Computed values

As measured, Ba2CrO4 (Pnma) has a = 7.628, b = 5.914, c = 10.464 Å (powder diffraction, on the paper's own axes). Calculations on orthorhombic barium chromium oxide Ba₂CrO₄ [No. 62] with PBE+U yield a lattice parameter a of 7.676 angstrom, a cell parameter along the b axis of 5.987 angstrom and a unit-cell parameter c of 10.69 angstrom.
With DFT-PBEsol, we obtain for a 2D form of platinum sulfide PtS₂ a lattice parameter a of 3.534 angstrom, an avg. NN distance r_NN of 2.378 angstrom, a z_max − z_min of the atomic positions of 2.442 angstrom, a d_min(Pt–first shell) of 2.378 angstrom and a longest Pt bond length in the first coordination shell of 2.378 angstrom.
Calculations on tetragonal HoIr₂Sn₂ intermetallic [No. 139] (lattice fixed to that of HoFe₂Sn₂) with DFT-PBEsol yield a total magnetic moment per atom of 0.7 μB/atom.
Calculations on a 2D form of BiTeI (ε_biax = +1% in plane) with HSE03 yield a calculated direct band gap of 2.325 eV.
With DFT-PBE, we obtain for tetragonal hafnium zirconium nitride Hf₃ZrN₄ [No. 139] ((110) biaxial strain, ε = +1.2%) a DOS within ~0.2 eV of E_F of 0.318 states/eV per atom, a total energy per atom referenced to zero strain of 5.056 meV atom⁻¹ and an average in-plane normal stress (+ tensile, − compressive) of 5.828 GPa.
Calculations on Ni4SiGe3 [Pmn21] (+3% uniaxial strain along [001]) with DFT-r2SCAN yield a DOS within ~0.4 eV of E_F of 0.313 states/eV per atom, a total energy per atom referenced to zero strain of 4.688 meV atom⁻¹ and a uniaxial tensile stress (negative in compression) of 3.802 GPa.
Experiment gives ZnV2O6 (C2) at ambient pressure a volume of 11.07 Å³/atom (diffraction). Calculations on ZnV2O6 [C2] (at 15 GPa) with DFT (LDA) yield a volume of 9 Å³ per atom.
Calculations on rhombohedral gallium antimonide GaSb [No. 166] (at 2 gigapascals) with PBEsol+D3(BJ) yield a volume of 21 Å³ per atom.